First-principles data

ScNi2Zn in Fm-3m, #225; r²SCAN; bulk modulus: 138 GPa
CsZrTe2 in P6_3/mmc, #194; r²SCAN; bulk modulus: 31 GPa
MnRuAl2 in Fm-3m; r²SCAN; bulk modulus: 152 GPa
CsCl-type LaAg in Pm-3m; r²SCAN; bulk modulus: 55 GPa; vs observed: bulk modulus = 48.9 GPa (270 K, from measured elastic constants)
K3Nb3V2O14 in P-3m1, #164; r2SCAN+rVV10; bulk modulus: 57 GPa
CeIr3 in R-3m; PBE; bulk modulus: 210 GPa
KTl3(CO3)Cl2 in Pm; r2SCAN+rVV10; bulk modulus: 26 GPa
Zr3O4S2 in I4/mmm, #139; PBE; bulk modulus: 185 GPa